We ran PET-OMat-S (machine-learned potential) on Sc4InAlN6 (Amm2) and found that its cell volume per atom is 11 Å3/atom.
We ran DFT-HSE06 on intermetallic Ni5Pd3Ag2 (C2, #5) (remark: doubtful: the cell isn't fully relaxed) and found that its cell volume per atom is 14 Å3/atom.
We ran PET-OMat-S (machine-learned potential) on Ga5AlP4As2 (P3m1, #156) and found that its cell volume per atom is 22 Å3/atom.
We ran r2SCAN+rVV10 on TaRuNiCu (Pmmm) and found that its cell volume per atom is 13 Å3/atom.
When YInGaAlP4 (Pm) is calculated with DFT-PBEsol, the cell volume per atom is 24 Å3/atom.
We ran DFT-r2SCAN on strontium hafnium copper arsenide (SrHfCuAs2) (I-4m2, #119) and found that its cell volume per atom is 22 Å3/atom.
We ran BEEF-vdW on Ta2AgAl5 (P4/mmm) and found that its cell volume per atom is 17 Å3/atom.
We ran HSEsol on hafnium zirconium titanium oxide (Hf2ZrTiO8) (Cmm2, #35) and found that its cell volume per atom is 12 Å3/atom.
When TeO2 (P212121) is calculated with DFT (LDA), the cell volume per atom is 14 Å3/atom. Experiment gives it a volume of 15.23 Å³/atom (diffraction).
We ran SevenNet-l3i5 (machine-learned potential) on SrMgAsO4F (C2/c, #15) and found that its cell volume per atom is 14 Å3/atom.
When SnPb2SiO8 (Cmmm, #65) is calculated with DFT-PBEsol, the cell volume per atom is 12 Å3/atom.
We ran r2SCAN+rVV10 on intermetallic TaPt5 (Cmmm, #65) and found that its cell volume per atom is 15 Å3/atom.
When hafnium molybdenum tin sulfide (HfMoSn2S8) (C2/m, #12) (biaxial ε∥ = -0.75%, (010) plane) is calculated with DFT-HSE06, the cell volume per atom is 23 Å3/atom.
When intermetallic Y3RhAl3Sn2 (P-62m, #189) is calculated with MS2, the cell volume per atom is 22 Å3/atom.
We ran DFT-r2SCAN on PtCd3 (C2/m) and found that its cell volume per atom is 19 Å3/atom.
We ran DFT (LDA) on rock-salt ZrC (biaxial ε∥ = +3%, (110) plane) and found that its cell volume per atom is 13 Å3/atom. In experiments on unstrained ZrC (Fm-3m), the volume is 12.98 Å³/atom (298 K, diffraction).